Simulation summary

In experiments on unstrained ZnS (10-layer polytype, P63mc), the volume is 19.76 Å³/atom (diffraction). We ran PBE on 10H-ZnS (P63mc) (-1.6% biaxial strain in the (0001) plane) and found that its cell volume per atom is 20 A^3/atom.

We ran PBEsol on Sc5YN6 (C2/m, No. 12) (+2% strain applied along the [100] axis) and found that its cell volume per atom is 12 A^3/atom.

When NaSrIn3P4 (P-43m, No. 215) is calculated with PBE+D4, the bulk modulus B0 is 47 GPa.

We ran PET-OMAD-S (machine-learned potential) on Hg2STe (P3m1, No. 156) and found that its G_Hill is 8.13 GPa, its Hill-averaged Young's modulus is 23.06 GPa, its elastic constant C11 is 61.87 GPa, its elastic constant C12 is 40.87 GPa, its elastic constant C13 is 33.68 GPa and its elastic constant C33 is 81.45 GPa.

When ZrPtGe (Pnma) is measured, the volume is 16.91 Å³/atom (295 K, diffraction). When ZrPtGe (F-43m, No. 216) is calculated with PBEsol, the cell volume per atom is 19 A^3/atom.

When MgZnTe2 (P3m1, No. 156) ((11-20) biaxial strain, ε∥ = +4.5%, ε⊥ = 0) is calculated with HSE06@PBE, the calculated bandgap energy is 1.7 eV.

We ran PBE+U on Tl2Fe2Ge2O7 (Ama2, No. 40) and found that its lattice constant a is 14.69 angstrom, its unit-cell edge length b is 10.64 angstrom and its cell parameter along the c axis is 5.434 angstrom.

We ran PET-MAD-S 1.6 (machine-learned potential) on In2TeS (Fmmm, No. 69) and found that its wavenumber of the lowest-lying optical phonon at the Brillouin zone centre (negative if imaginary) is -44.79 cm-1.

When PdPt3SiGe3 (Pm, No. 6) ((010) in-plane biaxial strain of -0.8%) is calculated with PBEsol, the cell volume per atom is 16 A^3/atom.

Experimentally, CdS (F-43m) has a highest zone-centre phonon of 246 cm⁻¹ (film, 4.1 nm, 100 K, in situ resonant Raman). We ran r2SCAN on CdS (P63mc) (remark: without LO-TO splitting) and found that its highest Γ-point phonon frequency is 297 cm-1.

When beta-bismuth(I) iodide is calculated with rev-vdW-DF2, the hole effective mass (harmonic mean over directions) is 0.512 m_0.

When ZrSiC2 (P6_3mc, No. 186) is calculated with PET-OMAD-S (machine-learned potential), the cell volume per atom is 13 A^3/atom.

We ran PBE0@PBE on InGaAlP3 (Imm2, No. 44) ((001) in-plane biaxial strain of -1.5%) and found that its calculated bandgap energy is 2.8 eV.

We ran PBE on PbZnSe2 (P3m1, No. 156) (at 2 gigapascals) and found that its conduction-band effective mass is 0.35 m_0.

We ran r2SCAN on WV3Si2Ge2 (Pm, No. 6) and found that its lattice constant a is 4.817 angstrom, its unit-cell edge length b is 3.064 angstrom, its cell parameter along the c axis is 7.633 angstrom, its density is 7.932 g/cm^3, its average nearest-neighbor distance is 2.521 angstrom and its lattice angle β of the conventional cell is 90.19 °.

When Al5PAs2Sb2 (Imm2) is calculated with PBE, the hole effective mass (harmonic mean over directions) is 0.309 m_0.